crystal; symmetry; system; functional; remark; atomic volume [Å^3/atom]; measured
Be₂SeTe; I-42d, #122; -; PET-OMAD-S (machine-learned potential); -; 19.4; -
27R-silicon carbide; R3m, #160; (0001) biaxial strain, ε = -0.8%; EDIP (force field); -; 10.3; unstrained SiC (27-layer polytype, R3m): volume 10.34 Å³/atom (diffraction)
BaCO₃ (barium carbonate); Imm2, #44; -; DFT-HSE06; -; 16.2; BaCO3 (Pnma): volume 15.23 Å³/atom (diffraction)
Au₄GeBi₂S; I4/mmm, #139; -; DFT-HSE06; -; 21.5; -
MgZnO₂; R3m, #160; (0001) biaxial strain, ε = -1%; DFT-PBEsol; -; 11.7; -
Pb₃SnTe₄; Cmmm, #65; -; DFT-r2SCAN; -; 34.3; -
HfZrS₃Se; Cm, #8; -; rVV10; -; 23.7; -
BiGaWO₆; P312, #149; -; DFT-r2SCAN; -; 12.7; -
W₂AlGaS₈; Cm, #8; -; DFT-PBEsol; -; 18.0; -
WFe₂Ni; P4/mmm, #123; pressure: 7.5 GPa; EAM (force field); doubtful: it relaxed to a cell whose proportions differ from the given one's by over 8%; 11.6; -
MgHg₄SeTe₄; Imm2, #44; pressure: 1 GPa; LC-ωPBE; -; 31.2; -
CoNi₃Cu₂; P2/m, #10; -; DFT-HSE06; doubtful; 11.9; -
KOsF₆ (potassium hexafluoroosmate(V)); R-3m, #166; -; SevenNet-l3i5 (machine-learned potential); -; 16.3; KOsF6 (R-3): volume 15.14 Å³/atom (diffraction)
KBe₂BO₃F₂; R32, #155; (10-10) biaxial strain, ε = -2.25%; DFT-PBEsol; -; 11.4; unstrained KBe2BO3F2 (R32): volume 11.78 Å³/atom (diffraction)
YCuMnGe₂; I-4m2, #119; uniaxial strain ε = +1.5% along [110]; HISS; -; 18.1; -
Sr₂LuAsO₆; Fm-3m, #225; -; MACE-MPA-0 (machine-learned potential); -; 12.9; -